First-principles data

Crystal, Space group, Case, Functional, Remark, Result, expt.
spinel cadmium aluminum oxide, -, -, MACE-MPA-0 (machine-learned potential), -, heat of formation -2.58 eV per atom, "formation enthalpy = -1917 kJ/mol, or -2.838 eV/atom (298 K, Kubaschewski's thermochemical tables)"
WTe2, -, "sheet, +1.6% uniaxial strain in its plane, at right angles to a shortest lattice vector", PET-OMat-S (machine-learned potential), -, energy difference ΔE with respect to the unstrained lattice 2.496 meV atom⁻¹; uniaxial stress as force per unit width (positive for tension) 1.291 N/m, -
trigonal VCr₇N₈, P3m1, -, SevenNet-0 (machine-learned potential), doubtful, heat of formation -0.64 eV per atom, -
rhombohedral InGaSSe, R3m, -, PBE+D3(BJ), -, electron effective mass 0.12 m_e, -
indium triiodide, -, nanosheet, DFT-PBE, -, electron affinity χ 4.55 eV, -
orthorhombic TaNbAsP, Imm2, -1.2% (010) biaxial strain, DFT (r2SCAN), -, distance from Ta to its farthest first-shell neighbor 2.596 Å; strain perpendicular to the (010) plane 1.111 %, -
tetragonal La₂CoSnO₆, P4/mmm, -, DFT-PBEsol, doubtful, electronic density of states near the Fermi level (within about 0.2 eV) 0.163 states/eV per atom; spin polarization near the Fermi level -13.95 %; largest local magnetic moment (spin contribution) 0.563 μ_B, -
CdMnSe2, Cm, -, DFT-PBEsol, -, electron effective mass 0.16 m_e, -
cubic KMnH₃, Pm-3m, at the lattice parameters of RbMnH₃, SevenNet-0 (machine-learned potential), -, K0 22 GPa, -
ZrSi2N4, R3m, +1.2% biaxial strain in the (0001) plane, GFN1-xTB (tight binding), doubtful: it relaxed to a cell whose proportions differ from the given one's by over 8%, energy difference ΔE with respect to the unstrained lattice 2.659 meV atom⁻¹; direction-averaged in-plane stress σip (positive for tension) 3.443 GPa, -
triclinic CdNiCr₂O₆, P1, -, DFT (r2SCAN), -, magnetic moment 0.60 μB per atom, -
beta-Si3N4, P63/m, -, MACE-MPA-0 (machine-learned potential), -, relative energy E_rel (reference: I-43d structure) -118.9 meV atom⁻¹, -
trigonal NbZr₂CN₂, P3m1, -, DFT (r2SCAN), -, electronic density of states near the Fermi level (within about 0.2 eV) 0.319 states/eV per atom, -
trigonal CV₂, P-3m1, +2.25% (0001) biaxial strain, DFT-PBEsol, -, electronic density of states near the Fermi level (within about 0.2 eV) 0.611 states/eV per atom; mean Fermi speed 2.169 10⁵ m/s; energy difference ΔE with respect to the unstrained lattice 17.82 meV atom⁻¹; direction-averaged in-plane stress σip (positive for tension) 11.38 GPa, -
gamma-CuBr, F-43m, +2% biaxial strain in the (111) plane, DFT-PBE, -, unit-cell edge length a 5.764 Å; ρ 4.980 g/cm³; average nearest-neighbor distance 2.496 Å; shortest center-to-vertex distance in the Cu coordination polyhedron 2.496 Å; distance from Cu to its farthest first-shell neighbor 2.497 Å, "unstrained CuBr (zincblende, F-43m): a = 5.691 Å, density = 5.169 g/cm³ (single crystal, 300 K, X-ray density)"
KAsO2, Pbcm, +1% biaxial strain in the (100) plane, PBE0@PBE, -, theoretical VBM–CBM gap 5.83 eV, -